Simulation summary

Experiment gives TiS2 (P-3m1) a bulk modulus of 45.9 GPa (by x-ray diffraction under pressure). With rev-vdW-DF2, we obtain for TiS2 (space group P63mc) a bulk modulus B of 39 GPa. Calculations on scandium indium aluminum nitride (Sc$_2$In$_2$AlN$_5$) (space group #160) (R3m ordered phase, 12% dissimilar pairs) with MACE-MPA-0 (machine-learned potential) yield a bulk modulus B of 195 GPa.